DFT results

At the DFT (LDA) level, the (001) surface plane of iron silicide (Fe$_2$Si) [I4/mmm, tetragonal] (4.4 Å thick) shows a computed band gap of 0.0 eV.

At the HSE06@PBE level, a (110)-oriented film of aluminum nitride (AlN) (~11 Å thick, outermost Al replaced by Ga) shows a computed band gap of 3.7 eV.

According to HSE06@PBE, the (100) surface of GaAlN2 [Pmn21] (6.3 Å film) has a computed band gap of 3.6 eV.

At the HSE06+D3(BJ) level, ideal beta-cristobalite GeO2 [Fd-3m] shows a computed band gap of 4.6 eV. Experimentally, GeO2 (rutile, P42/mnm) has a band gap of 4.68 eV (10 K, optical absorption).

At the DFT (r2SCAN) level, GeTe [P4/nmm, tetragonal] (remark: doubtful: the gap is so narrow that the bands may be crossed or inverted) shows a computed band gap of 0.0 eV. Measurements on GeTe (R3m) find an optical gap of 0.8 eV (crystalline, approximate absorption edge, probably Burstein-shifted above the true gap).

At the HSE03 level, MgZnO2 [P3m1] shows a computed band gap of 3.3 eV. Measurements on Mg0.5Zn0.5O (alloy) find a band gap of 4.5 eV (film, metastable solid solution).

At the rev-vdW-DF2 level, lead tin oxide (Pb$_3$SnO$_4$) [Pmm2, orthorhombic] shows a computed band gap of 0.9 eV.

According to HSE06@PBE, cotunnite-type CaF$_2$ (010) (8.9 Å thick) has a computed band gap of 8.5 eV. In the lab, bulk CaF2 (Fm-3m) shows a band gap of 11.8 eV (indirect).